Stillinger-Weber (force field) run on Hg₂TeS (P4̄m2, no. 115) finished: volume = 29 Å³/atom
DFT (PBEsol) run on HfZrCN (P4/mmm, no. 123), under an applied pressure of 1.5 GPa finished: volume = 12 Å³/atom
DFT (PBE) run on Ba₂NiGe₃ (barium nickel germanide) (Fddd, no. 70) finished: volume = 27 Å³/atom
PET-OMat-S (machine-learned potential) run on Mn₂PtNi₅ intermetallic (P4/mmm, no. 123) finished: volume = 12 Å³/atom
DFT (PBE) run on Ta₂W₃N₅ (tantalum tungsten nitride) (P6̄m2, no. 187), +2.4% equibiaxial strain in (0001) finished: volume = 11 Å³/atom
r2SCAN meta-GGA run on Hf2Ti3N5 (Immm), -0.8% biaxial strain in the (001) plane finished: volume = 10 Å³/atom
r2SCAN meta-GGA run on HfMoN₂ (hafnium molybdenum nitride) (P4/mmm, no. 123) finished: volume = 11 Å³/atom
PET-OMAD-S (machine-learned potential) run on Hf₂SnSiO₈ (I4̄m2, no. 119) finished: volume = 12 Å³/atom
vdW-DF-cx run on TiAg (Pm-3m) finished: volume = 17 Å³/atom; vs observed: TiAg (P4/mmm): volume = 17.17 Å³/atom (diffraction)
PET-OMAD-S (machine-learned potential) run on Mo₂Co intermetallic (Fm3̄m, no. 225) finished: volume = 15 Å³/atom
r2SCAN meta-GGA run on Lu₂Fe₃Si₅ (lutetium iron silicide) (Ibam, no. 72) finished: volume = 14 Å³/atom
PET-OMat-S (machine-learned potential) run on Ti₄Pt₃CoSi₈ (titanium platinum cobalt silicide) (Pm, no. 6) finished: volume = 15 Å³/atom